Calculated properties

[PBEsol] GaInAsSb (Pmm2): mean atomic volume = 28.4 Å³ per atom
[PBE] InGaPSb (R3m), -1.5% uniaxial strain along [11-20]: mean atomic volume = 28.5 Å³ per atom
[PBEsol+D3(BJ)] wurtzite InN (P63mc): mean atomic volume = 15.5 Å³ per atom; vs measured: volume 15.39 Å³/atom (diffraction)
[PBEsol] Ti2CoP2Cl2 (Cm): mean atomic volume = 16.9 Å³ per atom
[MACE-MPA-0+D3(BJ) (machine-learned potential)] Cs2HgF4 (I4/mmm), -1.5% biaxial strain in the (001) plane: mean atomic volume = 22.5 Å³ per atom
[PBEsol] SnTiS4 (I-4): mean atomic volume = 25.2 Å³ per atom
[PET-OMat-S (machine-learned potential)] monoclinic WO3 (P21/c) (remark: doubtful): mean atomic volume = 14.3 Å³ per atom; vs measured: volume 13.22 Å³/atom (diffraction)
[PET-MAD-S 1.6+D3(BJ) (machine-learned potential)] TaNbO5 (Pm): mean atomic volume = 13.7 Å³ per atom
[PBE] Pb2SSe (R-3m): mean atomic volume = 28.5 Å³ per atom
[PET-OMAD-S (machine-learned potential)] SnPb7Pt2 (Cm), -0.5% biaxial strain in the (001) plane: mean atomic volume = 26.4 Å³ per atom
[PBEsol+D3] 2H-SnS2, +2% biaxial strain in the (0001) plane: mean atomic volume = 22.0 Å³ per atom
[MACE-MPA-0 (machine-learned potential)] VWC2 (Pmm2): mean atomic volume = 9.8 Å³ per atom
[PET-OMat-S (machine-learned potential)] SnGeSb4Te8 (P2/m): mean atomic volume = 30.8 Å³ per atom
[PBEsol] RuZrGe2Si2 (C2): mean atomic volume = 15.1 Å³ per atom
[r2SCAN] half-Heusler PdMnSb (F-43m): mean atomic volume = 19.9 Å³ per atom; vs measured: volume 20.16 Å³/atom (diffraction)
[PET-OMAD-S (machine-learned potential)] SiGe (Pmma): mean atomic volume = 21.2 Å³ per atom
[MEAM (force field)] Ni6FeMn (P4/mmm), +2.4% biaxial strain in the (110) plane: mean atomic volume = 11.6 Å³ per atom
[optB88-vdW] PCl3 (R-3), at 1 GPa: mean atomic volume = 25.9 Å³ per atom
[PBE] TiHf2SiO8 (Cmm2): mean atomic volume = 11.0 Å³ per atom
[PET-OMAD-S (machine-learned potential)] Cs6OBr4 (R-3c), -1.5% biaxial strain in the (10-10) plane: mean atomic volume = 40.6 Å³ per atom
[PET-OMat-S (machine-learned potential)] Ga3In2As5 (R3m): mean atomic volume = 26.2 Å³ per atom
[PET-OMAD-S (machine-learned potential)] YInSc3N5 (I4mm): mean atomic volume = 12.1 Å³ per atom
[PBEsol] LiNbNCl (P-6m2), at 12 GPa: mean atomic volume = 11.6 Å³ per atom
[rigid-ion Morse (force field)] Ca2TiSnO6 (Pmm2) (remark: doubtful): mean atomic volume = 12.2 Å³ per atom